DFT results

[BEEF-vdW] SbI3 (antimony(III) iodide) [P-31m]: atomic volume = 47.7 Å³/atom; vs experimental value: SbI3 (R-3): volume 42.20 Å³/atom (diffraction)
[r²SCAN] hafnium tin titanium sulfide (HfSn2TiS8) [C2/m]: atomic volume = 22.7 Å³/atom
[rev-vdW-DF2] tantalum niobium vanadium nitride (TaNbVN3) [P3m1], ε_biax = +0.5% in the (0001) plane: atomic volume = 10.2 Å³/atom
[GGA-PBEsol] potassium lutetium oxide (KLuO2) [P6_3/mmc], 10 GPa: atomic volume = 13.8 Å³/atom
[SevenNet-0 (machine-learned potential)] Hg3Mn3Se2Te4 [P3m1]: atomic volume = 32.6 Å³/atom
[rVV10] C5FeSe5 [C2/c]: atomic volume = 24.3 Å³/atom
[TM] Ti-Pt-Sn compound TiPt6Sn [P4/mmm]: atomic volume = 15.5 Å³/atom
[r²SCAN] Zr4NiPdGe2Si2 [Cm]: atomic volume = 16.9 Å³/atom
[GGA-PBEsol] ruthenium silver fluoride (RuAgF6) [R-3]: atomic volume = 14.7 Å³/atom
[vdW-DF3-opt1] Rh4PtSi2 [R-3m]: atomic volume = 14.3 Å³/atom
[r²SCAN] Zn4SSe3 [Amm2], -0.5% uniaxial strain along [010]: atomic volume = 21.9 Å³/atom
[SevenNet-l3i5 (machine-learned potential)] Co-Ni-Ga compound CoNi2Ga [P4/mmm]: atomic volume = 11.5 Å³/atom
[GGA-PBEsol] Y6P2SbAs3 [Cm]: atomic volume = 23.9 Å³/atom
[r²SCAN] lutetium molybdenum nitride (LuMoN3) [Ama2]: atomic volume = 14.1 Å³/atom
[SevenNet-0 (machine-learned potential)] La3Y3P2As4 [C2], +1.5% uniaxial deformation along [010]: atomic volume = 26.7 Å³/atom
[PET-MAD-S 1.6+D3(BJ) (machine-learned potential)] HfTe5 (hafnium pentatelluride) [Cmcm], -1.5% uniaxial deformation along [100]: atomic volume = 32.8 Å³/atom; vs experimental value: unstrained HfTe5 (Cmcm): volume 32.95 Å³/atom (diffraction)